First-principles data

DFT-r2SCAN run on NiMnTi2N4 in I-4m2 finished: E_f = -1.1 eV per atom
r2SCAN+rVV10 run on GaCrMoTe4 in R3m finished: E_f = -0.3 eV per atom
r2SCAN+rVV10 run on CaLa2ZrSe6 in P2_1/c finished: E_f = -2.1 eV per atom
DFT-PBEsol run on TiTa2FeCoGeC3 in P4mm finished: E_f = -0.6 eV per atom
DFT-r2SCAN run on Y3MoN5 in P6_3mc finished: E_f = -1.5 eV per atom
DFT-r2SCAN run on GeMo2N4 in Cm finished: E_f = -0.4 eV per atom
DFT-r2SCAN run on Sn2V3S6 in R-3 finished: E_f = -0.8 eV per atom
r2SCAN+rVV10 run on LaTiAs2 in P2_1/m finished: E_f = -1.2 eV per atom
DFT-HSE06 run on Cu2BeO3 in I-4m2 finished: E_f = -1.4 eV per atom
r2SCAN+U+rVV10 run on CuAl2O4 in C2/m finished: E_f = -2.6 eV per atom [experimental value: CuAl2O4 (Fd-3m): formation enthalpy -1824 kJ/mol, or -2.701 eV/atom (powder, DSC of the reaction with CO)]
r2SCAN+rVV10 run on In2GeSe5 in Pc finished: E_f = -0.5 eV per atom
DFT-r2SCAN run on Cr3S4 in Cmcm finished: E_f = -0.9 eV per atom [experimental value: Cr3S4 (brezinaite, C2/m): formation enthalpy -599.2 kJ/mol (298.15 K)]
r2SCAN+rVV10 run on SiAs2S5 in P-421m finished: E_f = -0.3 eV per atom
DFT-r2SCAN run on PdGa4O8 in C2/m finished: E_f = -1.7 eV per atom
DFT-r2SCAN run on Pd2AgZn3 in P4/mmm, no spin finished: E_f = -0.4 eV per atom
DFT-r2SCAN run on Ir2SiO6 in Pnma, no spin finished: E_f = -1.4 eV per atom
DFT-r2SCAN run on CaAl2O4 in R-3m finished: E_f = -3.1 eV per atom [experimental value: CaAl2O4 (P21/c): formation enthalpy -2320 kJ/mol (298 K, thermochemical tables)]
r2SCAN+rVV10 run on Pt2IrTe6 in P-3m1, no spin finished: E_f = -0.4 eV per atom
DFT-r2SCAN run on TmSc3O6 in Ia-3 finished: E_f = -3.9 eV per atom
DFT-r2SCAN run on CrSbS3 in Pnma finished: E_f = -0.7 eV per atom
r2SCAN+rVV10 run on IrP2O5 in C2/m finished: E_f = -1.7 eV per atom
r2SCAN+rVV10 run on AgBi2Te4 in R-3m finished: E_f = -0.2 eV per atom
r2SCAN+rVV10 run on V3NiSb5 in P1 finished: E_f = -0.2 eV per atom
DFT-r2SCAN run on Fe2PdAg in P4/mmm finished: E_f = -0.1 eV per atom
r2SCAN+rVV10 run on GeAs2Se5 in P1, no spin finished: E_f = -0.1 eV per atom
DFT-r2SCAN run on Hf4Mn5NiSi2 in Amm2 finished: E_f = -0.5 eV per atom
DFT-r2SCAN run on Sc4AlN5 in I4/m finished: E_f = -1.9 eV per atom
DFT-r2SCAN run on MnFeGe in Pnma finished: E_f = -0.2 eV per atom
r2SCAN+U run on Cu5FeSc2Ga3AlO13 in P3m1 finished: E_f = -2.1 eV per atom
DFT-r2SCAN run on CaRu2 in Fd-3m finished: E_f = 0.1 eV per atom
DFT-r2SCAN run on InGe3N5 in Pna2_1 finished: E_f = -0.1 eV per atom
r2SCAN+rVV10 run on PtWSe3 in P-1 finished: E_f = -0.4 eV per atom